| formula | symmetry | case | theory | result | observed |
|---|---|---|---|---|---|
| Tl3AsS4 | Pnma | - | r²SCAN+rVV10, corrected for spin-orbit coupling | formation energy from the elements -0.3 eV per atom | - |
| CsBi3Se5 | Pnma | - | DFT (PBEsol) | formation energy from the elements -0.6 eV per atom | - |
| chalcopyrite CuGaS2 | I-42d | - | HSEsol | calculated E$_{g}$^dir 2.20 eV | band gap = 2.5 eV (chalcopyrite, 298 K) |
| rock-salt TiN | Fm-3m | - | r²SCAN-L | total magnetic moment per atom 0.0 μ_B/atom | - |
| cubic CdF$_{2}$ | - | using the r²SCAN-relaxed structure | r²SCAN with independent particles and r²SCAN's gap | ε$_{∞}$ 2.69 | electronic permittivity = 2.4 (fluorite, 80 K) |
| tetragonal NaInTe$_{2}$ | I4/mcm | - | HSE06+D3 | unit cell dimension a 8.039 Å; cell length c 7.059 Å | a = 8.33, c = 7.27 Å (diffraction) |
| orthorhombic Ag$_{2}$CrO$_{4}$ | - | - | DFT (LDA) | unit cell dimension a 9.698 Å; unit-cell edge length b 6.764 Å; cell length c 5.384 Å | a = 10.063, b = 7.029, c = 5.54 Å (on the paper's own axes) |
| normal spinel MgAl$_{2}$O$_{4}$ | - | - | BEEF-vdW, with its ensemble's spread | formation energy from the elements -3.0 eV per atom | formation enthalpy = -2307.8 kJ/mol (spinel) |